(010) Ge₆Se₅Te surface (#8), 17.8 Å film by PBE0@PBE -> electron affinity (EA) 3.80 eV
Al₂Ga₂NP₃ (#160), neutral vacancy on the P sublattice (V_P) (next to 1 Al and 3 Ga), 32-atom cell by PBEsol (remark: doubtful) -> net magnetic moment of the simulation cell (spin only) 0.250 μB, highest spin moment of any atom 0.025 μB
ordered Cd₀.₇₅Zn₀.₂₅Te (#6), neutral vacancy on the Te sublattice (V_Te) (site 3 of 4), 32-atom cell by r²SCAN -> theoretical widest gap in the density of states around E_F 1.580 eV, theoretical occupied-unoccupied gap 1.580 eV
Co₃Ni₂O₈ (#12), neutral vacancy on the Ni sublattice (V_Ni), 26-atom cell by PBEsol -> electronic density of states near the Fermi level (within about 0.4 eV) 0.722 states/eV per atom, highest spin moment of any atom 1.173 μB
VSiSb (P4/nmm), (100) surface, 7.0 Å film by HSE06 -> electronic density of states near the Fermi level (within about 0.2 eV) 0.165 states/eV per atom, spin polarization P close to the Fermi level -71.68 %, highest spin moment of any atom 2.012 μB
ordered HfSe₁.₅Te₀.₅ (#156), neutral vacancy on the Se sublattice (V_Se) (site 4 of 6), 36-atom cell by r²SCAN -> electronic density of states near the Fermi level (within about 0.4 eV) 0.319 states/eV per atom
S₂SnTe₂Zr (#156), substitutional Ga on the Sn site (Ga_Sn) (next to 6 S), 1 in 8 by HSE12s -> electronic density of states near the Fermi level (within about 0.4 eV) 0.197 states/eV per atom
WO3 (P63/mcm), neutral W vacancy, 24-atom cell by r²SCAN+rVV10 -> net magnetic moment of the simulation cell (spin only) 4 μB, highest spin moment of any atom 0.807 μB
(001) Ge₄Ir₂Ni surface (#12), 11.1 Å film by r²SCAN+rVV10 -> vacuum work function 4.83 eV
AlBiGa₂N₄ (#40) by PBEsol -> V/N 13.0 Å³/atom
CaCuScSe₃ (#63), substitutional Pb on the Cu site (Pb_Cu), 1 in 6 by PBEsol (remark: doubtful) -> substitutional energy 3.04 eV
triclinic CaO₅Si₂, substitutional Sb on the Si site (Sb_Si) (site 5 of 5), 1 in 8 by DD-r²SCANH (remark: doubtful) -> theoretical widest gap in the density of states around E_F 3.711 eV
Rh₃S₈ (#148) by LDA -> electronic density of states near the Fermi level (within about 0.4 eV) 0.346 states/eV per atom
ErMg₂ (#194) by r²SCAN -> V/N 25.9 Å³/atom; vs experimental value: volume 25.20 Å³/atom (diffraction)
thortveitite-type In₂O₇Si₂, substitutional Mn on the In site (Mn_In), 1 in 6 by HSE06 -> theoretical widest gap in the density of states around E_F 3.246 eV, theoretical occupied-unoccupied gap 3.246 eV, net magnetic moment of the simulation cell (spin only) 4 μB, highest spin moment of any atom 3.546 μB
WMo11 (Immm), neutral Mo vacancy (site 5 of 5), 24-atom cell, W-rich by PBEsol -> formation energy E_f 3.26 eV
(110) Au₂Ni surface (#139), 4.0 Å film by LDA -> total magnetic moment per atom 0.14 Bohr magnetons per atom
(100) Cd₃Hg₂SeTe₄ surface (#44), 4.6 Å film by PBEsol -> E_vac − E_VBM 5.22 eV
LaTeO (Cmce) by SCAN+rVV10 (remark: doubtful: it includes the strain energy of another functional's geometry) -> E_form -2.67 eV atom⁻¹
(100) monoclinic NaNiO₂ surface, 5.0 Å film by r²SCAN -> electron affinity (EA) 6.09 eV
MgRhCuSn (F-43m), (110) surface, 4.4 Å film by r²SCAN+SOC (remark: doubtful: it includes the strain energy of another functional's geometry) -> surface energy γ 0.95 J/m2
CoTeS2 (R-3m), P substituting for S, 25% P by LDA -> electronic density of states near the Fermi level (within about 0.4 eV) 0.647 states/eV per atom
Fe₄Ni₅, (100) thin film, about 11 Å thick ({110} on the underlying cubic axes) by r²SCAN -> vacuum work function 4.24 eV
LaO₁₄Ta₂Y₅ (#12), far pair by PBEsol -> pair association energy (negative favors association) -0.026 eV